| compound | space group | case | functional | remark | result | measured |
|---|---|---|---|---|---|---|
| ordered Ba<sub>0.5</sub>Sr<sub>0.5</sub>Zn | R3m | neutral Zn self-interstitial (Zn<sub>i</sub>), simulation box of 28 atoms | r²SCAN | - | greatest distance moved by any host atom 0.454 Å | - |
| Au1 F2 | Cmce | two-dimensional (2D) nanosheet, layer count 1 | r²SCAN+D3(BJ) | - | cleavage energy E<sub>cl</sub> 0.55 J/m² | - |
| ordered AgInS<sub>1.5</sub>Te<sub>0.5</sub> | C2 | - | SevenNet-0 (machine-learned potential) | - | incompressibility 43 GPa | - |
| Ca1 O6 Sr5 | C2/m | - | HSE | - | calculated width of the largest electronic gap close to E<sub>F</sub> 4.844 eV; calculated HOMO-LUMO gap 4.844 eV | - |
| Ir5 Ta4 Zn1 | P4/mmm | (101) facet, 11.4 Å thick film | HSE | - | DOS within ~0.2 eV of E<sub>F</sub> 0.482 states/eV per atom | - |
| La8 Zn1 | I4/mmm | (110) facet, 7.5 Å thick film | r²SCAN | - | E<sub>vac</sub> − E<sub>F</sub> 2.89 eV | - |
| Pd1 Pt3 S4 | P4<sub>2</sub>/m | neutral S vacancy (V<sub>S</sub>), 32-atom cell, chemical potentials of the pure elements | r²SCAN | - | formation energy 3.81 eV | - |
| Ca4 In2 O1 | I4<sub>1</sub>/amd | (001) facet, 13.7 Å thick film | HISS | - | DOS within ~0.2 eV of E<sub>F</sub> 0.548 states/eV per atom | - |
| Mn1 S2 | - | two-dimensional (2D) nanosheet | HISS | - | CBM depth below vacuum 5.57 eV | - |
| Al2 Pt3 Sc1 | P6<sub>3</sub>/mmc | neutral antisite Pt on the Sc sublattice (Pt<sub>Sc</sub>), 48-atom cell, chemical potentials of the pure elements | MACE-MPA-0 (machine-learned potential) | - | formation energy 2.66 eV | - |
| BeGaSiN3 | Cc | - | GGA-PBEsol | - | transverse wave speed c<sub>T</sub> in a polycrystalline solid 5.708 km/s; Θ<sub>D</sub> (elastic) 894.9 K | - |
| As1 Cs1 Zn1 | C2/m | - | r²SCAN | - | volume 33.1 Å3/atom | - |
| Hg2 Se3 Zn1 | Cm | - | GGA-PBEsol | - | G<sub>VRH</sub> 17.81 GPa; aggregate Young's modulus Y (VRH) 48.25 GPa; Poisson's ratio (Voigt–Reuss–Hill average) 0.355; longitudinal sound speed in the polycrystalline material 3.288 km/s; transverse wave speed c<sub>T</sub> in a polycrystalline solid 1.560 km/s; Θ<sub>D</sub> (elastic) 175.0 K | - |
| Nb1 Pd1 | P4/mmm | (101) facet, 9.2 Å thick film | GGA-PBEsol | doubtful | DOS within ~0.2 eV of E<sub>F</sub> 0.987 states/eV per atom | - |
| Co2 Hf3 Zn3 | P31m | Fe-for-Co substitution (Fe<sub>Co</sub>), 1 out of 6 | MS1 | - | DOS within ~0.4 eV of E<sub>F</sub> 0.655 states/eV per atom | - |
| ilmenite-type SnTiO3 | R-3 | - | HSE | - | calculated E<sub>g</sub> 1.85 eV | band gap = 1.82 eV (powder, diffuse reflectance) |
| Ru2 Ta1 Ti3 | P4/mmm | Zr-for-Ta substitution (Zr<sub>Ta</sub>), 1 out of 4 | OFR2 | doubtful: it includes the strain energy of another functional's geometry | ΔE<sub>sub</sub> 0.14 eV | - |
| Chevrel-phase Mo<sub>3</sub>Se<sub>4</sub> | - | N-for-Se substitution (N<sub>Se</sub>) (3-fold site), 1 out of 16 | GGA-PBEsol | - | calculated width of the largest electronic gap close to E<sub>F</sub> 0.397 eV; calculated HOMO-LUMO gap 0.000 eV | undoped Mo3Se4 (Chevrel phase, R-3): band gap = 0 eV (a metal, no gap) |
| Ag1 Pt1 Rh1 | P4/nmm | - | WC | doubtful: it includes the strain energy of another functional's geometry | enthalpy of formation 0.00 eV/atom | - |
| Sr6Pt2Pd | P-31m | - | MACE-MPA-0 (machine-learned potential) | - | incompressibility 26 GPa | - |
| O4 Si1 Sr2 | P2<sub>1</sub>/m | (010) facet, 14.2 Å thick film | HISS | - | calculated direct band gap 5.825 eV | - |
| C1 Ca1 O3 | P-1 | (001) facet, 6.2 Å thick film | HSE | - | calculated E<sub>g</sub> 6.05 eV | - |
| Cu3 Ge1 La2 | Fmmm | neutral Cu vacancy (V<sub>Cu</sub>) (site 2 of 2), 36-atom cell, chemical potentials of the pure elements | rev-vdW-DF2 | doubtful: it includes the strain energy of another functional's geometry | formation energy 0.92 eV | - |
| Na2 Pt1 S2 | Immm | (010) facet, 16.5 Å thick film | HISS+SOC | - | calculated E<sub>g</sub> 1.45 eV | - |
| YScCSe | R3m | (11-20) surface, 8.9 Å film | PET-OMat-S (machine-learned potential) | - | surface energy σ 1.18 J/m² | - |
| BiSb3S6 | P21/m | - | r²SCAN | - | unit-cell edge length a 11.48 Å; unit-cell parameter b 3.884 Å; c lattice constant 11.83 Å | - |
| W3ReS7Se | P3m1 | F substituting for S (site 7 of 7), 1 in 21 | r²SCAN+D3(BJ) | - | ΔE<sub>sub</sub> 0.06 eV | - |
| Ag3 Sn1 Sr2 Zn4 | C222 | Cd-for-Zn substitution (Cd<sub>Zn</sub>) (site 1 of 3), 1 out of 12 | GGA-PBEsol | - | DOS within ~0.4 eV of E<sub>F</sub> 0.451 states/eV per atom | - |
| F3 Fe1 | I4<sub>1</sub>/amd | Co-for-Fe substitution (Co<sub>Fe</sub>), 1 out of 8 | GGA-PBEsol | - | ΔE<sub>sub</sub> 1.73 eV | - |
| Pd2 Ti1 | I4/mmm | W-for-Pd substitution (W<sub>Pd</sub>), 1 out of 18 | HSE | - | ΔE<sub>sub</sub> 2.90 eV | - |
| beta-MoGe<sub>2</sub> | I4/mmm | W-for-Ge substitution (W<sub>Ge</sub>), 1 out of 18 | r²SCAN | - | ΔE<sub>sub</sub> 2.55 eV | - |
| Co1 Ni1 Si2 | Pmc2<sub>1</sub> | (010) facet, 11.5 Å thick film | r²SCAN | - | DOS within ~0.2 eV of E<sub>F</sub> 0.428 states/eV per atom | - |